Computed values

Compound	Space group	Case	observed	Method	Remark	Result
ordered Cs₀.₅Rb₀.₅O₃Cl	R3m	-	-	GW (G0W0@PBE)	-	calculated band gap 8.42 eV
TiRuSi	Pnma	(001) surface, 7.2 Å film	-	DFT (PBE)	-	γ_surf 2.41 J m-2
S1 Se1 Sn1	P3m1	-	S1 Se1 Sn1 (alloy, P-3m1): band gap 1.59 eV (nanostructure, diffuse reflectance)	r²SCAN0	-	calculated largest gap near E_F 2.176 eV; calculated HOMO-LUMO gap 2.176 eV
In4Ga2Se5S	Cm	sheet, 1 layer	-	r²SCAN+D4	doubtful	E_vac − E_VBM 6.21 eV
Al5 Cu2 Ni3	P4/mmm	-	-	PET-OMat-S (machine-learned potential)	-	ΔE_f -0.49 eV/atom
Mg	Fm-3m	-	Mg (P63/mmc): volume 23.24 Å³/atom (diffraction)	EAM (force field)	-	atomic volume 23.1 A^3/atom
Ni1 Pd1	Pmmn	-	-	DFT (PBE)	-	atomic volume 13.3 A^3/atom
P1 Si1	C2/m	-	P1 Si1 (Cmc21): density 2.4 g/cm³ (powder)	rVV10	-	a-axis length 15.73 angstrom; b lattice parameter 3.568 angstrom; lattice constant c 9.317 angstrom; ρ 2.342 g/cc; mean NN distance 2.294 angstrom; angle β between the conventional lattice vectors a and c 106.1 degrees
Au2 F5 Li3	Immm	-	-	PET-MAD-S 1.6 (machine-learned potential)	doubtful: it relaxed to a cell whose proportions differ from the given one's by over 8%	ΔE_f -2.13 eV/atom
Cu2 I1 N2 Sc1(11-20) slab	P-6m2	d_slab = 4.8 Å	-	DFT (PBEsol)	-	mean density of states in a window of roughly ±0.2 eV centred on E_F 0.758 states/eV per atom
B2 FeRh(110) slab	Pm-3m	d_slab = 6.3 Å	-	DFT (PBEsol)	-	net magnetization 2.10 Bohr magnetons per atom
Hf2 N2 O1	C2/m	-	-	PBE0+D3(BJ)	-	calculated band gap 3.82 eV